First-principles data

| Formula | Symmetry | System | Functional | Remark | Result | experiment |
|---|---|---|---|---|---|---|
| double perovskite NbLuBa2O6 | - | - | DD-r2SCANH with spin-orbit coupling | - | DD-r2SCANH minimum direct gap minus fundamental gap 0.00 eV | - |
| perovskite CrCaO3 | - | double counting: following, kelvin: 600 | PBEsol+DMFT at 600 K, paramagnetic | - | calculated energy gap of the paramagnetic state from dynamical mean-field theory 0.0 eV; m*/m_band (DMFT) 3.5; DMFT-calculated electronic heat capacity coefficient per f.u. 37.1 mJ/(mol K²); largest long-lived local moment along one axis in paramagnetic DMFT 1.8 μB; maximum root-mean-square z component of the instantaneous local moment in DMFT 2.30 μB | - |
| alpha-boron oxide | - | non-spin-polarized | r2SCAN | - | volume 9.1 A^3/atom | B2O3 (P3121): volume 9.05 Å³/atom (diffraction) |
| tetragonal OsThSi3 | I4mm | - | r2SCAN | - | calculated E_gap 0.00 eV | - |
| monoclinic Cr4Na3O8 | C2/m | - | r2SCAN | - | formation energy per atom -2.27 eV/atom | - |
| orthorhombic Ta3Ti3P2 | Fmm2 | - | PBE | - | D_calc 9.74 g/cm3; energy relative to competing phases 9 meV per atom; cohesive energy E_c 6.66 eV/atom; N(E_F) 0.92 per eV per atom | - |
| BiO2 | Fm-3m | - | r2SCAN | - | D_calc 9.89 g/cm3; energy relative to competing phases 190 meV per atom; cohesive energy E_c 3.57 eV/atom; N(E_F) 0.68 per eV per atom | - |
| Mg3Br4Cl2 | C2/m | - | HSE06 with spin-orbit coupling | - | calculated E_gap 5.85 eV | - |
| AgAuF5 | P-1 | - | r2SCAN | - | highest magnetic moment on any atom 0.36 μB; saturation magnetization 0.00 T; magnetic energy difference ΔE = E_other − E_FM (lowest-energy other order) -40 meV per magnetic atom | - |
| tetragonal AlPdNiHf | P4/nmm | - | r2SCAN | - | D_calc 10.24 g/cm3; cohesive energy E_c 5.41 eV/atom; N(E_F) 0.61 per eV per atom | - |
| orthorhombic IrK2BrF5 | Cmcm | - | r2SCAN | - | formation energy per atom -2.18 eV/atom | - |
| RbNaIn2O4 | P2/m | - | r2SCAN | - | formation energy per atom -1.75 eV/atom | - |
| tetragonal RaNa2As2 | I4/mmm | - | HSE06 | - | magnetic moment per atom 0.00 μB/atom | - |
| orthorhombic lanthanum lutetium oxide | - | - | r2SCANh | - | formation energy per atom -3.81 eV/atom | - |
| rhombohedral VTl3NaCl6 | R-3m | - | r2SCAN+U | the magnetic order is undecided | highest magnetic moment on any atom 2.50 μB; saturation magnetization 0.00 T; magnetic energy difference ΔE = E_other − E_FM (lowest-energy other order) 0.0 meV per magnetic atom | - |
| cubic perovskite rubidium manganese trichloride | - | - | HSE06 | - | calculated E_g (direct) 5.54 eV; D_calc 3.14 g/cm3 | RbMnCl3 (hexagonal, hexagonal BaTiO3 type, P63/mmc): density 3.107 g/cm³ (X-ray density) |